Calculated properties

## orthorhombic copper disulfide (No. 58)
PBE results
unit-cell parameter a: 4.730 Å
unit-cell edge length b: 5.872 Å
c lattice constant: 3.636 Å
volumetric mass density: 4.199 g/cm³
mean NN distance: 2.185 Å
shortest interatomic distance d_min: 2.046 Å
measured: CuS2 (pyrite type, Pa-3): density 4.24 g/cm³

## NaBaP (P-62m)
PW91 results
enthalpy of formation: -0.93 eV/atom

## half-Heusler LiMgP, arsenic atom occupying a phosphorus lattice site, 1 in 16
r2SCAN results
unit-cell parameter a: 5.989 Å
doped-site bond distance d_avg, averaged over the 8 nearest neighbours: 2.626 Å
change in average atomic volume: 0.637 %

## trigonal NbSi₂C₃ (No. 156), neutral missing silicon atom (site 2 of 2), 24-atom cell
revPBE results
average DOS within approximately ±0.4 eV of the Fermi level: 0.268 states/eV per atom

## rhombohedral InAlO₃ (No. 161)
vdW-DF-cx results
effective mass of electrons: 0.29 m0

## orthorhombic ZrSiC₂ (No. 26), (0 1 0)-oriented surface, 18.7 Å film
PBE results
mean NN distance: 1.961 Å
film thickness (nucleus to nucleus): 16.48 Å
shortest interatomic distance d_min: 1.869 Å

## cubic AlB₃P₄ (No. 215)
SCAN results
enthalpy of formation: -0.29 eV/atom

## TiNbGeSi3 (C2), (100) surface, 4.2 Å film
r2SCAN results
vacuum work function: 4.43 eV

## cadmium telluride, (1 1 0)-oriented surface, 7.0 Å film
r2SCAN+D4 results
E_vac − E_VBM: 5.48 eV
measured: ionisation energy 5.8 eV ((110) face)

## orthorhombic ordered Ga₀.₅Al₀.₅ (No. 39), lead atom occupying a gallium lattice site, 1 in 16
optB88-vdW results
remark: doubtful: it includes the strain energy of another functional's geometry
ΔE_sub: 0.91 eV

## NbSnPtSe₅S, freestanding sheet
PBEsol results
remark: doubtful
average DOS within approximately ±0.4 eV of the Fermi level: 0.409 states/eV per atom

## monoclinic Tl₂ZnICl₃ (No. 4)
PBE results
atomic volume: 35.2 Å^3/atom

## orthorhombic ordered InP₀.₅Sb₀.₅ (No. 31)
PET-OMat-S+D3(BJ) (machine-learned potential) results
polycrystalline shear wave velocity: 2.193 km s⁻¹
Debye temperature from elastic constants: 234.3 K

## trigonal ordered InSe₀.₅S₀.₅ (No. 164), freestanding sheet, 2 layers
HSE06@PBE results
calculated energy band gap: 1.92 eV

## LiSr2Ge3 (Pnnm)
PBE results
average DOS within approximately ±0.4 eV of the Fermi level: 0.234 states/eV per atom

## Cd3Hg3Se2Te4 (P1), Sb substituting for Se (site 1 of 2), 1 in 4
r2SCAN results
ΔE_sub: 1.75 eV